Calculated properties

Formula	Symmetry	System	Functional	Cell volume per atom [Å³ per atom]	expt.
RuCuAl2	Fm-3m	-	SCAN	13	-
BaAu₂Ga₂ intermetallic	No. 139	+2.25% uniaxial strain along [001]	PET-OMat-S (machine-learned potential)	24	-
calcium silver gold phosphide (Ca₄Ag₃AuP₄)	No. 44	-	r2SCAN	21	-
CaY2Cu2Au	I4mm	-	HSE06	23	-
β-GaS	-	+1.5% uniaxial strain along [0001]	rev-vdW-DF2	22	unstrained GaS (P63/mmc): volume 21.57 Å³/atom (diffraction)
strontium titanium niobium oxide (Sr₂TiNbO₆)	No. 87	+3% uniaxial strain along [110]	r2SCAN	13	-
SrY3Zn2	P4/mmm	-	PBEsol	27	-
niobium oxide (NbO)	No. 221	-	MS2	12	volume 12.44 Å³/atom (diffraction)